r2SCAN run on chromium germanium carbide in R3̄m finished: energy of formation = -0.02 eV/atom
r2SCAN run on VMo in Fd3̄m finished: shear modulus = 64 GPa, Young's modulus = 177 GPa
r2SCAN run on Zn₂Co₃IrS₈ in P4₃32 finished: density = 5.53 g/cm³, energy above competing phases = 17 meV/atom, cohesive energy = 4.07 eV/atom
r2SCAN+rVV10 run on MgBeTe₂ in Pmn2₁ finished: density = 4.94 g/cm³, energy above competing phases = 51 meV/atom, cohesive energy = 3.37 eV/atom
r2SCAN run on (111) ordered WGe₀.₅Si₁.₅ surface in Pmma finished: surface energy = 2.04 J/m2
r2SCAN run on (101) Au₃Ga₄Al₂ surface in Immm finished: surface energy = 0.90 J/m2
r2SCAN run on InRuO₃ in P6₃22 finished: volume = 12.0 Å³/atom
r2SCAN run on Sr₃LaScN₄ in Cm finished: volume = 19.4 Å³/atom
r2SCAN+rVV10 run on HfO(CO₃) in P1̄ finished: net moment = 0.00 μB/atom
r2SCAN+rVV10 run on InGa2AlO6 in R3 finished: calculated least direct gap = 3.59 eV
r2SCAN run on α-molybdenum diboride in P6/mmm finished: volume = 8.7 Å³/atom; vs measured: volume 8.27 Å³/atom (diffraction)
r2SCAN run on Mn₅TeCl₉ in P2₁2₁2 finished: calculated least direct gap = 0.94 eV
r2SCAN+U run on Mn₇Fe₁₆O₃₂ in P1̄ finished: largest atomic moment = 4.11 μB, magnetisation = 0.82 T, lead of parallel spins over the best other order = -200.2 meV per magnetic atom
r2SCAN+rVV10 run on Ag5AlS4 in P21 finished: energy of formation = -0.40 eV/atom
HSE06 run on Hf₆Zr₃GeO₂₀ in P4̄2m finished: energy of formation = -3.40 eV/atom
r2SCAN+rVV10 run on ScNbF7 in Fmmm finished: energy of formation = -3.72 eV/atom
r2SCAN run on ScNi3H in P63/mmc finished: net moment = 0.00 μB/atom
r2SCAN+rVV10 run on Cu₃AlAs₂ in Pmm2 finished: energy of formation = -0.16 eV/atom
r2SCAN run on SrV₃NSe₄ in C2/m finished: net moment = 0.00 μB/atom
PBEsol run on ZrFe₄Si₂ in P4₂/mnm finished: net moment = 0.00 μB/atom
r2SCAN run on (001) BaAg₂Se₂ surface in I4₁/amd (remark: perhaps lowered by a distortion) finished: surface energy = 0.29 J/m2
a test of r2SCAN+rVV10's magnetic order (no splitting calculated) run on Bi₂FeMoO₇ in P4₁ (remark: not an altermagnet) finished: mean altermagnetic splitting in HSE06 = 0.000 eV
r2SCAN run on Li₂CoSn₅ in I2₁2₁2₁ finished: density = 5.93 g/cm³, cohesive energy = 3.03 eV/atom, states at Fermi level = 0.283 per eV per atom
G0W0 from r2SCAN run on Cs₂(H₃PO₄)(SeO₄) in P2₁/c finished: least direct gap by G0W0 from r2SCAN = 8.27 eV, excess of the least direct gap over the band gap by G0W0 from r2SCAN = 0.02 eV